Computed values

Formula	Space group	System	Method	Computed smallest direct gap [eV]	lab value
Rb5AgTe3	P-62m, No. 189	in the unit cell of K5AgTe3	HSE06@PBE	2.015	-
marcasite iron(II) disulfide	Pnnm, No. 58	-	GW (G₀W₀@PBE)	1.032	-
marcasite-type osmium diphosphide	-	[100] axis strained uniaxially by -1%	HSE06	1.962	-
LaAlO3 (LAO)	R-3, No. 148	-	LDA	4.161	LaAlO3 (perovskite, R-3c): band gap = 5.6 eV
Hg6Si2O7	C2/m, No. 12	[010] axis strained uniaxially by +0.5%	PBEsol	1.769	-
Ga8Te2Se5S	Pm, No. 6	-	HSE06	1.369	-
YBiGa2O6	R3, No. 146	-	GW (G₀W₀@PBE)	4.282	-
SrSnS2	P21/c, No. 14	in the unit cell of BaSnS2	HSE06@PBE	1.906	-
YTaO4 (yttrium tantalate)	P21, No. 4	applied [001]–[010] shear of +2.25%	PBE	3.188	unstrained YTaO4 (C2/c): band gap = 5.0 eV (transmittance)
CdZnSn2O6	R3, No. 146	(0001)-plane biaxial strain: -2.4%, cell clamped out of plane	PBE	1.414	-
Ge4SSe3	Pm, No. 6	uniaxial [100] strain of +3.6%, laterally clamped	HSE06@PBE	1.824	-
Pb2PNbO6	Pmm2, No. 25	in the unit cell of Pb2AsNbO6	B3LYP	2.366	-
In2ScBN4	Cm, No. 8	in the unit cell of Ga2ScBN4	HSEsol	2.042	-
Al3As2Sb	Imm2	-2% biaxial strain in the (001) plane	r2SCAN+D3(BJ)	1.255	-
Ga3AlN4	P3m1, No. 156	at p = 20 GPa	LDA	3.116	Ga3AlN4 (alloy, P63mc): band gap = 3.95 eV (film, 106 nm, 300 K, spectroscopic ellipsometry)
CaCO3 (calcium carbonate)	Pnma, No. 62	+1.6% (001) biaxial strain	HSE06@PBE	7.083	-
rutile hafnia	-	-	GW (G₀W₀@PBE)	5.575	HfO2 (phase not stated): smallest direct gap = 5.9 eV
Ga2SbAs	P-4m2, No. 115	applied [100]–[001] shear of +3.38%	HSE06@PBE	0.718	unstrained GaAs0.5Sb0.5 (alloy, F-43m): band gap = 0.81 eV
Sn3Ge5Se7Te	Pm, No. 6	applied [100]–[010] shear of +5.4%	HSE06@PBE	0.969	-
ZnGePAs	I212121, No. 24	uniaxial [010] strain of +2%, laterally clamped	HSE06@PBE	1.122	-
Zn2Al2O5	P63/mmc, No. 194	at p = 4 GPa	HSE06	3.971	-
Li2NbBiO6	R3	-1.5% biaxial strain in the (0001) plane	PBE	1.706	-
hexagonal sodium antimonide	P63/mmc, No. 194	+0.75% (0001) biaxial strain	HSE06	1.029	Na3Sb (hexagonal, P63/mmc): band gap = 1.1 eV (n-type photocathode)
cubic BaSnO3	Pm-3m	started as P4mm	LDA	0.777	smallest direct gap = 3.57 eV (cubic perovskite, single crystal, 300 K, STEM-EELS)